tetragonal RbKSi2 [#112]
functional: DD-r2SCANH with spin-orbit coupling
excess of the least direct gap over the band gap by DD-r2SCANH: 0.06 eV

rhombohedral Sc2Hf2N3F2 [#166]
functional: DFT (r2SCAN)
formation energy: -2.60 eV per atom

CaLaAlSiN4 [Pca21]
functional: hybrid DFT (HSE06)
volume: 13.1 Å³ per atom

trigonal Zr4Au2C3 [#164]
functional: DFT (r2SCAN)
volume: 15.6 Å³ per atom

hexagonal Na2O2 [#189]
functional: r2SCAN+rVV10
volume: 12.0 Å³ per atom
measured: volume = 12.48 Å³/atom (diffraction)

tetragonal LaReIrSi2 [#119]
functional: DFT (r2SCAN)
net magnetic moment: 0.00 μB per atom

tetragonal CaAgReO5 [#129]
functional: DFT (r2SCAN)
shear modulus: 10 GPa
Young's modulus: 27 GPa

chalcopyrite ZnGeAs2 [#122]
functional: QSGW
calculated band gap: 1.29 eV
measured: band gap = 1.15 eV (chalcopyrite, 300 K)

monoclinic In3SbAsP [#8], carriers: electrons
functional: HSE06 with spin-orbit coupling where it matters, over all directions
mean electron effective mass: 0.04 electron masses

Y2CoSiI2 [R3m]
functional: DFT (r2SCAN)
formation energy: -1.15 eV per atom

kyanite-type Al2GeO5 [#2]
functional: hybrid DFT (HSE06)
calculated band gap: 5.99 eV

monoclinic Y5ThO9 [#12]
functional: DFT (r2SCAN)
formation energy: -3.77 eV per atom

triclinic CrTiO3 [#2]
functional: r2SCAN+U
density: 4.78 g/cm³
energy above competing phases: 26 meV/atom

rhombohedral TiW4C5(10-14) [#166]
functional: DFT (r2SCAN)
work function: 4.97 eV

trigonal HfGe3O8 [#164]
functional: DFT (PBEsol)
net magnetic moment: 0.00 μB per atom

Sr2LaAl2O7 [I4/mmm]
functional: DFT (r2SCAN)
density: 5.53 g/cm³
energy above competing phases: 36 meV/atom
cohesive energy: 6.09 eV/atom
states at Fermi level: 0.46 per eV per atom